Calculated properties

1. Li<sub>2</sub>MnS<sub>2</sub>O<sub>8</sub> [P2<sub>1</sub>/c]: PBE+U a 5.048 Å, unit-cell parameter b 8.427 Å, c-axis length 8.999 Å, interaxial angle β in the conventional cell 120.9 deg; vs observed: a = 4.992, b = 8.34, c = 8.861 Å (powder diffraction, on the paper's own axes)
2. Li<sub>2</sub>TaNbO<sub>6</sub> [R-3]: MACE-MPA-0 (machine-learned potential) modulus of rigidity (Hill average) 95.42 GPa, Hill-averaged Young's modulus 233.7 GPa, elastic stiffness constant C<sub>11</sub> 266.2 GPa, elastic stiffness constant C<sub>12</sub> 56.09 GPa, elastic stiffness constant C<sub>13</sub> 94.56 GPa, elastic stiffness constant C<sub>33</sub> 250.2 GPa
3. B2 AuCd [Pm-3m], (110) biaxial strain, ε = -0.5%: DFT (PBEsol) atomic volume 18 Å³/atom; vs observed: unstrained AuCd (Pm-3m): volume = 18.30 Å³/atom (diffraction)
4. Li<sub>2</sub>AgAl<sub>3</sub>O<sub>6</sub> [C2/m], (001) biaxial strain, ε = -2.4%: PBE0@PBE calculated direct band gap 5.573 eV
5. NaAu4Bi2 [R-3m]: DFT (PBEsol) enthalpy of formation -0.1 eV/atom
6. GaTe, sheet, +6% biaxial strain in its plane: DFT (PBEsol) lowest zone-center optical phonon frequency (negative if imaginary) 46.46 cm⁻¹
7. NaMn<sub>3</sub>Fe<sub>2</sub>O<sub>8</sub> [R3m]: PBE+U enthalpy of formation -1.8 eV/atom
8. Al<sub>4</sub>HfZrC<sub>5</sub> [R3m], +0.75% uniaxial deformation along [11-20]: AM05 D(E) averaged from about 0.4 eV below to about 0.4 eV above E<sub>F</sub> 0.159 states/eV per atom
9. KEuHfNbO<sub>6</sub> [P4/nmm]: DFT (PBEsol) density 7.002 g/cm³, average nearest-neighbor distance ⟨d<sub>NN</sub>⟩ 2.163 Å, a 5.727 Å, c-axis length 8.075 Å
10. V2Mo2O11 [R-3m]: DFT-LDA (remark: doubtful) hole conductivity effective mass (directional harmonic mean) 2.007 m_0
11. sinoite (Si<sub>2</sub>N<sub>2</sub>O), (010)-plane biaxial strain: -3.6%, cell clamped out of plane: DFT (r2SCAN) calculated energy band gap 6.1 eV
12. SiSn [P63mc], +1% uniaxial strain along [1-100]: DFT (PBEsol) a 4.254 Å, c-axis length 6.951 Å, density 4.504 g/cm³, average nearest-neighbor distance ⟨d<sub>NN</sub>⟩ 2.596 Å, minimum distance from Sn to its nearest neighbors 2.596 Å, maximum distance from Sn to its first-shell neighbors 2.607 Å